First-principles data

* AuCuSn₂ (space group #187), uniaxial strain ∥ [1-100]: -1%: DFT (PBEsol) mean density of states in a window of roughly ±0.2 eV centred on E_F 0.342 states/eV per atom, strain energy 0.574 meV per atom, stress along the uniaxial loading direction (positive for tension) -0.812 GPa
* C14 TaCr₂, at 15 GPa: SevenNet-l3i5 (machine-learned potential) volume per atom 13.2 Å3/atom; vs experiment: TaCr2 (P63/mmc) at ambient pressure: volume = 14.11 Å³/atom (diffraction)
* Ti₂SiGe (space group #51), (010) biaxial strain, ε = +1%: DFT (PBEsol) calculated E_gap 0.00 eV
* Mg₂SnSiO₆ (space group #146): DFT (PBE) bulk modulus B 155 GPa
* B2PN (space group P-4m2), -1.6% biaxial strain in the (001) plane: DFT (PBEsol) strain energy 7.289 meV per atom, avg. in-plane stress (+ = tension) -8.477 GPa
* cubic perovskite SrFeO3 (space group Pm-3m): DFT (PBEsol) magnetic moment 0.67 Bohr magnetons per atom; vs experiment: saturation moment per atom = 0.7 μB (in a saturating field, 4 K, pulsed-field magnetization along [111])
* Eu₂STe (space group #123): LAK (remark: doubtful) mean density of states in a window of roughly ±0.2 eV centred on E_F 0.387 states/eV per atom, spin polarisation of the electronic states near the Fermi level 88.98 %
* Ga₂PAs (space group #156), shear strain of +4.5% between the [11-20] and [1-100] directions: DFT (PBEsol) orientationally averaged effective hole mass (harmonic average) 0.156 m₀, strain energy 6.527 meV per atom, τ 2.174 GPa
* Sc₄InGaN₆ (space group #6): MACE-MPA-0 (machine-learned potential) E_form -1.24 eV per atom
* SbVSe₄, nanosheet, uniaxial ΔL/L_0 = -0.8% along the in-plane direction orthogonal to a shortest lattice vector: DFT (PBEsol) work function 5.25 eV
* LuGa₂AlS₆ (space group #146): rev-vdW-DF2 orientationally averaged effective hole mass (harmonic average) 0.896 m₀
* BaSnO₂S (space group #123), at 1.5 GPa: DFT (PBE) (remark: doubtful) mean density of states in a window of roughly ±0.2 eV centred on E_F 0.086 states/eV per atom
* In₃GaO₆ (space group #146), shear strain of +3.38% between the [0001] and [11-20] directions: DFT (PBE) mean distance to the closest neighbouring atom 2.071 Å, shortest O–neighbor distance in the first coordination shell 1.981 Å, longest O–X distance (X = first-shell neighbor) 2.359 Å
* SnSi2 (space group Imma), on the lattice of GeSi2: DFT (PBEsol) VRH shear modulus G 29.84 GPa, Hill Young's modulus E_H 83.02 GPa
* Mo₃WSe₈, nanosheet: revPBE VBM depth below vacuum 4.96 eV
* AgCrS2 (space group C2/m), +2.4% biaxial strain in the (001) plane: MACE-MPA-0 (machine-learned potential) volume per atom 20.5 Å3/atom; vs experiment: unstrained AgCrS2 (R3m): volume = 17.93 Å³/atom (4 K, diffraction)
* WAl₄ (space group #87), (100) biaxial strain, ε = -2.4%: DFT (PBE) (remark: doubtful: the cells may differ in a second way, such as a distortion that only some of them made, so their differences needn't come from the stated change) mean density of states in a window of roughly ±0.2 eV centred on E_F 0.342 states/eV per atom, strain energy 3.368 meV per atom, avg. in-plane stress (+ = tension) -3.203 GPa
* Sn₆S₃SeTe₂ (space group #12): r²SCAN+rVV10 (remark: doubtful: it includes the strain energy of another functional's geometry) E_form -0.40 eV per atom
* AuAgHg2 (space group Pmm2), -0.75% biaxial strain in the (001) plane: DFT (PBE) (remark: doubtful: it includes the strain energy of another functional's geometry) strain energy 3.475 meV per atom
* mercuric oxide (HgO) (space group #152): hybrid DFT (HSE06) calculated E_gap 2.62 eV; vs experiment: HgO (Pnma): band gap = 1.9 eV (powder)
* filled skutterudite LaFe₄P₁₂, +2.25% biaxial strain in (001), no Poisson relaxation: DFT-LDA (remark: doubtful) mean density of states in a window of roughly ±0.4 eV centred on E_F 0.298 states/eV per atom
* CTiO4 (space group F-43m): MACE-MPA-0 (machine-learned potential) volume per atom 16.5 Å3/atom
* zinc telluride (ZnTe) (space group #216), (001) biaxial strain, ε = +2%: MACE-MPA-0 (machine-learned potential) lowest q = 0 optical phonon frequency ν_opt (minus sign if imaginary) 158.1 cm⁻¹
* TaSnS4, sheet: DFT (PBE) mean density of states in a window of roughly ±0.2 eV centred on E_F 0.426 states/eV per atom
* IrCoNi₂Si₄ (space group #6), (001) biaxial strain, ε = +2.4%: DFT (PBEsol) longest Si–X distance (X = first-shell neighbor) 2.775 Å, lattice strain perpendicular to the (001) planes -2.344 %
* GeBi₂STe₃, nanosheet, uniaxial ΔL/L_0 = +3% along the in-plane direction orthogonal to a shortest lattice vector: DFT-LDA (remark: doubtful) EA 5.39 eV
* MnGe₃S₂Se₂ (space group #44), +3% biaxial strain in (001), no Poisson relaxation: DFT-LDA highest spin moment of any atom 4.740 Bohr magnetons
* AuAlTe₂ (space group #166): DFT-LDA mean density of states in a window of roughly ±0.2 eV centred on E_F 0.466 states/eV per atom, mean carrier speed at the Fermi energy 7.205 10⁵ m/s
* half-Heusler TiPtGe, (001) biaxial strain, ε = +0.8%: WC orientationally averaged effective hole mass (harmonic average) 0.640 m₀
* YIn₂N₃ (space group #164): DFT (PBEsol) lowest q = 0 optical phonon frequency ν_opt (minus sign if imaginary) 101.2 cm⁻¹
* As₂RuFeO₆ (space group #160): DFT (PBEsol) (remark: doubtful) volume per atom 12.9 Å3/atom
* Pt₂NiZn (space group #12): DFT-LDA bulk modulus B 257 GPa